## Mg$_{8}$Sn$_{7}$CAs$_{16}$ in I$\bar{4}$, tetragonal
HSEsol results
calculated band gap: 1.2 eV

## Mn$_{24}$ZrSi$_{7}$O$_{32}$F$_{16}$ in Cm, monoclinic
r2SCAN+U results
calculated band gap: 3.0 eV

## Cd$_{3}$TeSe$_{2}$ in Cmc2$_{1}$, orthorhombic
DD-r2SCANH with spin-orbit coupling results
calculated band gap: 1.7 eV

## thallium hexachlorostannate in Fm$\bar{3}$m, cubic
HSE06+D3 results
calculated band gap: 3.9 eV

## Na2Au5Sn3 in P-4m2
DFT (r2SCAN) results
calculated band gap: 0.0 eV

## Sr$_{2}$Ca$_{2}$P$_{3}$ in C2/m, monoclinic
hybrid DFT (HSE06) results
calculated band gap: 1.5 eV

## K$_{2}$Ag$_{2}$SnTe$_{4}$ in Fmm2, orthorhombic
hybrid DFT (HSE06) results
calculated band gap: 1.0 eV

## CuInSnS$_{4}$ thiospinel in Imma, orthorhombic
hybrid DFT (HSE06) results
calculated band gap: 1.3 eV
measured: CuInSnS4 (alloy, Fd-3m): band gap 1.58 eV (80 K, photoluminescence)

## Ta$_{2}$Pd$_{3}$Se$_{8}$ in Pbam, orthorhombic
hybrid DFT (HSE06) results
calculated band gap: 1.2 eV

## Sr3B2S6 in C2/c
r2SCANh results
calculated band gap: 3.3 eV

## In2GeTe in I-42d
G0W0 with spin-orbit coupling results
calculated band gap: 0.3 eV

## Ba$_{3}$CrO$_{5}$ in I4/mcm, tetragonal
hybrid DFT (HSE06) results
calculated band gap: 3.2 eV

## ZnBeTe$_{2}$ in I$\bar{4}$2d, tetragonal
hybrid DFT (HSE06) results
calculated band gap: 2.8 eV

## Pb$_{7}$Ni$_{8}$SiI$_{8}$O$_{48}$ in P1, triclinic
hybrid DFT (HSE06) results
calculated band gap: 2.0 eV

## Na$_{2}$Ba$_{6}$Si$_{4}$O$_{15}$ in P2$_{1}$/c, monoclinic
hybrid DFT (HSE06) results
calculated band gap: 5.9 eV

## AgGa$_{5}$S$_{8}$ in F$\bar{4}$3m, cubic
hybrid DFT (HSE06) results
calculated band gap: 1.1 eV

## BaMg$_{15}$Se$_{8}$S$_{8}$ in Fmm2, orthorhombic, spin polarization neglected
r2SCANh results
calculated band gap: 3.7 eV

## KAuO in I4/mmm, tetragonal
hybrid DFT (HSE06) results
calculated band gap: 2.8 eV

## InGa$_{28}$Al$_{3}$O$_{48}$ in P1, triclinic
r2SCANh results
calculated band gap: 4.1 eV

## magnesium oxide
hybrid DFT (HSE06) results
calculated band gap: 6.6 eV
measured: band gap 7.8 eV

## SrZn$_{7}$Hf$_{8}$F$_{48}$ in R$\bar{3}$, rhombohedral, spin polarization neglected
PBE0 results
calculated band gap: 9.4 eV

## Ti$_{4}$AlN$_{2}$ in Cmcm, orthorhombic
DFT (r2SCAN) results
calculated band gap: 0.0 eV

## Pb$_{5}$Ti$_{5}$O$_{14}$ in P1, triclinic
r2SCAN+U+rVV10 results
calculated band gap: 0.5 eV

## Sr$_{14}$Nb$_{6}$O$_{29}$ in P1, triclinic, spin polarization neglected
hybrid DFT (HSE06) results
calculated band gap: 5.2 eV